Computed values

With HSE, we obtain for Au3As (Pm-3m) a volume of 29.6 Å³ per atom. Calculations on BiCa4Te2Br (I4/mmm) (at 0.5 GPa) with MACE-MPA-0 (machine-learned potential) yield a lowest optical phonon at the zone centre (negative if imaginary) of 53.32 cm⁻¹. With MACE-MPA-0 (machine-learned potential), we obtain for Zn3MgCsSb3 (Pmm2) a formation energy of -0.26 eV per atom. With r²SCAN, we obtain for Sn2Cd2NAs3 (C2) a shear modulus (Hill average) of 27.39 GPa, a Young's modulus (Hill average) of 72.21 GPa, a Poisson's ratio (Hill average) of 0.318, a longitudinal speed of sound in a polycrystal of 4.155 km/s, a transverse speed of sound in a polycrystal of 2.146 km/s and an elastic Debye temperature of 246.4 K. Measurements on unstrained TiSnO3 (R-3) find a band gap of 1.82 eV (powder, diffuse reflectance). With HSE, we obtain for TiSnO3 (P21/m) (on the lattice of PbTiO3) a theoretical band gap of 3.18 eV. Calculations on TiZnCu2S4 (I-42m) with DFT-LDA yield a formation energy of -0.85 eV per atom. Calculations on Zn3Pt2Nb (P4/mmm) with PET-OMat-S (machine-learned potential) yield a formation energy of -0.37 eV per atom. With PET-OMAD-S (machine-learned potential), we obtain for Ba2CaS3 (Immm) a volume of 28.7 Å³ per atom.